First-principles data

Within r²SCAN+U, MnAlZrO5 (space group P21/c, no. 14) is found to have a calculated least direct gap of 1.79 eV.

Within r²SCAN+rVV10, LaRuF7 (space group P21) is found to have a calculated least direct gap of 0.74 eV.

Within DFT-HSE06, B3NO6 (space group P1, no. 1) is found to have a calculated least direct gap of 3.15 eV.

Y9Sb7O24 (space group R3) was studied in DFT-HSE06, where its calculated least direct gap equals 4.06 eV and its calculated band gap with spin-orbit coupling equals 4.01 eV.

Within DFT-HSE06, Ba3Sc4O9 (space group P-31c, no. 163) is found to have a calculated least direct gap of 4.93 eV, a density of 5.33 g/cm³ and an energy above competing phases of 31 meV/atom.

CoIn2AlO6 (space group Amm2, no. 38) was studied in DFT-HSE06, where its calculated least direct gap equals 2.52 eV.

Sr2Mg3ZnP4 (space group P-3m1, no. 164) was studied in LAK, where its calculated least direct gap equals 1.78 eV and its calculated band gap with spin-orbit coupling equals 1.77 eV.

Sr3AuPO2 (space group Pmma, no. 51) was studied in DFT-r2SCAN, where its calculated least direct gap equals 0.46 eV.

YScZrO5 (space group P31m, no. 157) was studied in DFT-r2SCAN, where its calculated least direct gap equals 4.86 eV.

LaYCrO6 (space group P2/c, no. 13) was studied in DFT-r2SCAN, where its calculated least direct gap equals 2.10 eV.

Within DFT-HSE06, RbSc2PS2 (space group P-3m1, no. 164) is found to have a calculated least direct gap of 2.34 eV.

barium titanium borate (space group P-31c, no. 163) was studied in DFT-HSE06, where its calculated least direct gap equals 4.20 eV.

NaNiO2 (space group Pna21) was studied in r²SCAN+U, where its calculated least direct gap equals 1.93 eV.

Within DFT-HSE06, Mn3Te2Cl4 (space group Pnnm) is found to have a calculated least direct gap of 1.75 eV.

Within r²SCAN+U+rVV10, CdI2-type cobalt dioxide is found to have a calculated least direct gap of 1.68 eV.

silver metasilicate (space group Aem2, no. 39) was studied in DFT-r2SCAN, where its calculated least direct gap equals 1.17 eV.

Within DFT-r2SCAN, CrGe2 (space group P6222) (no spin) is found to have a calculated least direct gap of 0.47 eV.

Within DFT-HSE06, Mg4Si2O7(OH)2·H2O (space group Cm, no. 8) is found to have a calculated least direct gap of 6.48 eV.

Within DFT-HSE06, Ca2Al5F19 (space group C2/m) is found to have a calculated least direct gap of 9.35 eV.

Within DFT-HSE06, Li3FeN2 (space group Ia-3) is found to have a calculated least direct gap of 2.67 eV, a density of 3.19 g/cm³ and an energy above competing phases of -106 meV/atom.

TiTeF8 (space group Pbca, no. 61) was studied in r²SCAN+rVV10, where its calculated least direct gap equals 4.38 eV.

HfSnSe3 (space group R-3, no. 148) was studied in DFT-HSE06, where its calculated least direct gap equals 1.62 eV and its calculated band gap with spin-orbit coupling equals 0.96 eV.

Within DFT-r2SCAN, CuGa3O5 (space group P21/m, no. 11) is found to have a calculated least direct gap of 1.46 eV.

As measured, MnSe (F-43m) has a band gap of 3.4 eV (film). Within DFT-r2SCAN, manganese(II) selenide (space group P4/nmm, no. 129) is found to have a calculated least direct gap of 2.47 eV.

Within DFT-HSE06, K2CuMn2(SH)S3 (space group Pmc21, no. 26) is found to have a calculated least direct gap of 3.24 eV.

Within r²SCAN+rVV10, CdAlGeAs3 (space group I-42d, no. 122) is found to have a calculated least direct gap of 0.84 eV.

LiBa3RuIrO9 (space group P63mc, no. 186) was studied in DFT-HSE06, where its calculated least direct gap equals 1.79 eV, its density equals 6.86 g/cm³ and its energy above competing phases equals -42 meV/atom.

Within DFT-r2SCAN, WNF (space group P21/c, no. 14) is found to have a calculated least direct gap of 0.96 eV.

Within DFT-r2SCAN, PdN2O2F4 (space group Cmce, no. 64) is found to have a calculated least direct gap of 0.83 eV.

Experimentally, Zn4B6O13 (I-43m) has a band gap of 5.8 eV. Within DFT-HSE06, Zn4B6O13 (space group I-43m, no. 217) is found to have a calculated least direct gap of 5.62 eV, a density of 4.26 g/cm³ and an energy above competing phases of -31 meV/atom.

CrAsS (space group Pmn21) was studied in DFT-r2SCAN, where its calculated least direct gap equals 0.61 eV.

Within DFT-r2SCAN, Ba2AgSbO5 (space group Cmcm, no. 63) is found to have a calculated least direct gap of 1.53 eV.